Crystal & Space group & Case & measured & Functional & Remark & Maximum zone-center phonon frequency (no LO-TO splitting) [cm^-1] \\
\hline
WPt2Cu & #123 & -0.75% biaxial strain in the (100) plane & - & HSE06 hybrid DFT & without LO-TO splitting & 221 \\
PbGe4C & P3m1 & on the lattice of SnGe4C & - & HSE06 hybrid DFT & without LO-TO splitting & 630 \\
Sr2CaSb2 & #36 & - & - & r2SCAN meta-GGA & without LO-TO splitting & 223 \\
Ti2NbAl3 & #164 & - & - & GGA-PBEsol & without LO-TO splitting & 344 \\
niobium monoxide & #221 & - & - & DFT-LDA & without LO-TO splitting & 531 \\
LiVTe2 & P63/mmc & on the lattice of LiNbTe2 & - & PET-OMat-S (machine-learned potential) & without LO-TO splitting & 252 \\
Ta2ZnAl & #38 & +3% biaxial strain in the (001) plane, other dimensions held & - & GGA-PBEsol & without LO-TO splitting & 345 \\
TaNb2Sb3 & #109 & - & - & r2SCAN meta-GGA & without LO-TO splitting & 233 \\
In4AlSb4As & Imm2 & - & - & GGA-PBEsol & without LO-TO splitting & 302 \\
Ni2SnIn & #123 & - & - & HSE06 hybrid DFT & without LO-TO splitting & 194 \\
ScV2N2 & #71 & - & - & MACE-MPA-0 (machine-learned potential) & without LO-TO splitting & 472 \\
BaSrBi2O2Se3 & #8 & - & - & r2SCAN meta-GGA & without LO-TO splitting & 549 \\
SrAuAs & #194 & - & - & PET-OMAD-S (machine-learned potential) & without LO-TO splitting & 170 \\
tellurium trioxide & #167 & -4.5% biaxial strain in the (11-20) plane & - & PBEsol+D3(BJ) & without LO-TO splitting & 858 \\
scheelite-type ScVO4 & I41/a & +1.5% biaxial strain in the (001) plane, other dimensions held & unstrained ScVO4 (I41/a): highest zone-centre phonon = 826.1 cm⁻¹ (powder, Raman) & r2SCAN meta-GGA & without LO-TO splitting & 819 \\
MgHgZnS3 & Cm & - & - & PET-OMAD-S (machine-learned potential) & without LO-TO splitting & 349 \\
KSrRhH6 & #216 & +3% biaxial strain in the (110) plane, other dimensions held & - & r2SCAN meta-GGA & without LO-TO splitting & 1885 \\
YNaSSe & Cmmm & - & - & HSE06 hybrid DFT & without LO-TO splitting & 320 \\
PdAuIn2 & #164 & -1.5% biaxial strain in the (0001) plane & - & DFT-LDA & without LO-TO splitting & 197 \\
Pb4ZnSSe4 & R3m & - & - & r2SCAN meta-GGA & without LO-TO splitting & 251 \\
SrHfO3 & R-3c & - & - & GGA-PBEsol & without LO-TO splitting & 823 \\
magnesium nitride & #194 & - & - & SevenNet-0 (machine-learned potential) & without LO-TO splitting & 604 \\
PdCu2 & #12 & -1.2% uniaxial strain along [100] & - & r2SCAN meta-GGA & without LO-TO splitting & 245 \\
Ga3AlBAs5 & R3m & - & - & r2SCAN meta-GGA & without LO-TO splitting & 628 \\